First-principles data

LiNbO3-type magnesium metasilicate, uniaxially strained by -2.4% along [1-100], zero transverse strain by PBEsol (remark: without LO-TO splitting) → highest-frequency Γ mode without LO–TO splitting 859 1/cm [experimental value: unstrained MgSiO3 (R-3): highest zone-centre phonon 802 cm⁻¹ (powder, 293 K, Raman spectroscopy)]
SiGe in Fm-3m by r2SCAN (remark: without LO-TO splitting) → highest-frequency Γ mode without LO–TO splitting 185 1/cm [experimental value: Si0.5Ge0.5 (diamond-type random alloy, Fd-3m): highest zone-centre phonon 490 cm⁻¹ (film, 300 K, Raman scattering)]
rock salt titanium(III) nitride, uniaxially strained by +1% along [001], zero transverse strain by r2SCAN (remark: without LO-TO splitting) → highest-frequency Γ mode without LO–TO splitting 518 1/cm
vacancy-ordered double perovskite dicesium tin hexaiodide, -0.75% (001) biaxial strain by PET-MAD-S 1.6 (machine-learned potential) (remark: without LO-TO splitting) → highest-frequency Γ mode without LO–TO splitting 159 1/cm
Cs<sub>2</sub>S<sub>3</sub> (dicesium trisulfide) in #36, +2% (010) biaxial strain by PBEsol (remark: without LO-TO splitting) → highest-frequency Γ mode without LO–TO splitting 461 1/cm
SC16 gallium monoarsenide by revPBE (remark: doubtful; without LO-TO splitting) → highest-frequency Γ mode without LO–TO splitting 236 1/cm [experimental value: GaAs (F-43m): highest zone-centre phonon 269.1 cm⁻¹ (polycrystal, 295 K, micro-Raman)]
diamond-cubic Ge in Fd-3m by SCAN (remark: without LO-TO splitting) → highest-frequency Γ mode without LO–TO splitting 296 1/cm [experimental value: highest zone-centre phonon 301 cm⁻¹ (diamond type, Raman scattering)]
CoCl2, sheet, +3.6% biaxial strain in its plane by LDA (remark: without LO-TO splitting) → highest-frequency Γ mode without LO–TO splitting 245 1/cm
CdHgSeTe in R3m, at 2 GPa by PBE (remark: without LO-TO splitting) → highest-frequency Γ mode without LO–TO splitting 160 1/cm
rhombohedral germanium(II) selenide in #160, +2% (0001) biaxial strain by PET-MAD-S 1.6 (machine-learned potential) (remark: doubtful: it relaxed to a cell whose proportions differ from the given one's by over 8%; without LO-TO splitting) → highest-frequency Γ mode without LO–TO splitting 159 1/cm [experimental value: unstrained GeSe (gamma, hexagonal layered, P63mc): highest zone-centre phonon 269 cm⁻¹ (Raman spectroscopy)]
TiS<sub>2</sub> (titanium disulphide) in #164, +1.5% (0001) biaxial strain by LDA (remark: without LO-TO splitting) → highest-frequency Γ mode without LO–TO splitting 379 1/cm
B<sub>4</sub>N<sub>3</sub>P in #187 by GFN1-xTB (tight binding) (remark: doubtful: it relaxed to a cell whose proportions differ from the given one's by over 8%; without LO-TO splitting) → highest-frequency Γ mode without LO–TO splitting 1803 1/cm
Sr<sub>2</sub>BiNbO<sub>6</sub> in #25 by rVV10 (remark: without LO-TO splitting) → highest-frequency Γ mode without LO–TO splitting 727 1/cm
wurtzite lithium chloride, [0001] axis strained uniaxially by +1.6% by PBE (remark: without LO-TO splitting) → highest-frequency Γ mode without LO–TO splitting 360 1/cm [experimental value: LiCl (Fm-3m): highest zone-centre phonon 201 cm⁻¹ (film, far-infrared transmission)]
ordered Ge<sub>0.75</sub>Si<sub>0.25</sub> in #156, uniaxially strained by -1.5% along [0001], zero transverse strain by PET-MAD-S 1.6 (machine-learned potential) (remark: without LO-TO splitting) → highest-frequency Γ mode without LO–TO splitting 402 1/cm
LiLaGeP2 in Pmmm by PET-OMAD-S (machine-learned potential) (remark: without LO-TO splitting) → highest-frequency Γ mode without LO–TO splitting 350 1/cm
cubic perovskite potassium metaniobate, -1% (001) biaxial strain by PBEsol (remark: without LO-TO splitting) → highest-frequency Γ mode without LO–TO splitting 516 1/cm [experimental value: unstrained KNbO3 (cubic, Pm-3m): highest zone-centre phonon 815 cm⁻¹ (1180 K, LO3 mode, IR reflectance)]
GaAl3N4 in P-43m, -3% biaxial strain in the (001) plane by PBEsol (remark: without LO-TO splitting) → highest-frequency Γ mode without LO–TO splitting 740 1/cm
NiFe in #221, under 5 GPa by EAM (force field) (remark: without LO-TO splitting) → highest-frequency Γ mode without LO–TO splitting 284 1/cm
AgHF<sub>2</sub> (silver hydrogen difluoride) in #166 by r2SCAN (remark: without LO-TO splitting) → highest-frequency Γ mode without LO–TO splitting 1295 1/cm
HfWO<sub>4</sub> in #123 by BLYP (remark: without LO-TO splitting) → highest-frequency Γ mode without LO–TO splitting 615 1/cm
K2LaLuS4 in C2/m by MACE-MPA-0 (machine-learned potential) (remark: without LO-TO splitting) → highest-frequency Γ mode without LO–TO splitting 259 1/cm
Ba<sub>2</sub>FeNbO<sub>6</sub> (barium ferroniobate) in #123 by CHGNet 0.3.0 (machine-learned potential) (remark: not the ground state; without LO-TO splitting) → highest-frequency Γ mode without LO–TO splitting 644 1/cm
GaAl<sub>2</sub>As<sub>3</sub> in #156 by PBEsol (remark: without LO-TO splitting) → highest-frequency Γ mode without LO–TO splitting 369 1/cm
Zr<sub>3</sub>N<sub>4</sub> (trizirconium tetranitride) in #220 by PBE (remark: without LO-TO splitting) → highest-frequency Γ mode without LO–TO splitting 749 1/cm
Si<sub>2</sub>CGe in #156, [0001] axis strained uniaxially by -1.2% by PBEsol (remark: without LO-TO splitting) → highest-frequency Γ mode without LO–TO splitting 720 1/cm
B2 MgAu in Pm-3m by EAM (force field) (remark: without LO-TO splitting) → highest-frequency Γ mode without LO–TO splitting 255 1/cm
PbSi<sub>5</sub>C<sub>5</sub>Sn in #143 by PET-OMat-S (machine-learned potential) (remark: without LO-TO splitting) → highest-frequency Γ mode without LO–TO splitting 741 1/cm
Na<sub>2</sub>Be<sub>3</sub>S<sub>4</sub> in #187 by PET-OMat-S (machine-learned potential) (remark: without LO-TO splitting) → highest-frequency Γ mode without LO–TO splitting 713 1/cm
MoSSe in #187, [1-100] axis strained uniaxially by -2.4% by PBE+D3(BJ) (remark: without LO-TO splitting) → highest-frequency Γ mode without LO–TO splitting 460 1/cm [experimental value: MoSSe (P3m1): highest zone-centre phonon 442 cm⁻¹ (film, 1 layer, 10 K, Raman)]
La2Sc4InGaN8 in Cmmm by SevenNet-0 (machine-learned potential) (remark: without LO-TO splitting) → highest-frequency Γ mode without LO–TO splitting 657 1/cm
KFeHf2O6 in Amm2 by SevenNet-l3i5 (machine-learned potential) (remark: without LO-TO splitting) → highest-frequency Γ mode without LO–TO splitting 798 1/cm